Ag1 F6 K2 (space group C2/m) / DFT-HSE06 / formation energy from the elements -1.79 eV/atom
Ag3 Co1 F6 (space group P2$_{1}$/c) / r2SCAN+U / density 6.03 g cm⁻³ / ΔE vs. competing phases -5 meV/atom
Cd1 Mn2 O4 (space group I4$_{1}$/amd) / DFT-r2SCAN / volume 11.9 Å3/atom
Cr1 Li1 O5 S1 (space group P$\bar{1}$), element: Li / r2SCAN+U / calculated band gap after complete Li removal 0.55 eV
Cl4 Cs2 I5 Ta3 (space group C2/m) / rev-vdW-DF2 / magnetization M 0.00 μB per atom
Bi4Fe6O15 (space group R3m) / r2SCAN+rVV10 / calculated band gap 1.96 eV
YRh3Tl2 (space group P-3m1) / DFT-r2SCAN / volume 18.1 Å3/atom
P1 Ru1 Ti1 (space group P$\bar{6}$2m) / DFT-r2SCAN / calculated band gap 0.00 eV [measured: band gap = 0 eV (a metal, no gap)]
Li2 Pd1 (space group P6/mmm) / DFT-r2SCAN / density 4.82 g cm⁻³ / ΔE vs. competing phases -30 meV/atom / cohesion energy 2.76 eV/atom / density of states at the Fermi energy 0.23 per eV per atom
K2 Mn2 O9 Se3 (space group R3m) / r2SCAN+U / volume 15.3 Å3/atom
ordered Rb$_{0.5}$K$_{0.5}$Si (space group C2/c), treated as non-magnetic / DFT-r2SCAN / volume 33.3 Å3/atom
ordered Se$_{4}$I$_{0.5}$Br$_{0.5}$ (space group P1) / DFT-r2SCAN / high-frequency dielectric constant 7.96
Ge1 Rh1 Ta1 (space group Pnma) / DFT-r2SCAN / ε$_{d}$ of occupied Rh states -3.26 eV
ordered Sr$_{1.5}$Ca$_{0.5}$Bi (space group Immm) / DFT-r2SCAN / bulk modulus B 30 GPa
Fe1 Gd2 Te4 (space group Fd$\bar{3}$m) / DFT-r2SCAN / volume 34.1 Å3/atom
TiRePdAl (space group F-43m) / DFT-r2SCAN / calculated band gap 0.00 eV
Ta4Re3Pt (space group Im-3m) / DFT-PBE / formation energy from the elements -0.35 eV/atom
Ba3Ir2O9 (space group R-3m) / DFT-r2SCAN / energy gain of the FM state over the most stable alternative spin configuration -139 meV per magnetic atom
Al1 F6 Li1 Na2 (space group Fm$\bar{3}$m) / DFT-PBE / calculated band gap 6.57 eV
Cl2 Pt1 Th2 (space group R$\bar{3}$m) / r2SCAN+rVV10 / magnetization M 0.00 μB per atom
C36 Cl1 F17 Pb9 (space group P1) / DFT-HSE06 / calculated band gap 0.00 eV
Cl11 Mo3 O3 (space group Cm) / DFT-r2SCAN / density 2.60 g cm⁻³ / ΔE vs. competing phases 15 meV/atom / cohesion energy 3.61 eV/atom / density of states at the Fermi energy 0.50 per eV per atom
Be1 Mg1 S2 (space group P3m1) / DFT-HSE06 / calculated band gap 3.81 eV
K4 Mg1 P2 (space group R$\bar{3}$m) / DFT-r2SCAN / density 1.57 g cm⁻³ / ΔE vs. competing phases 78 meV/atom / cohesion energy 2.17 eV/atom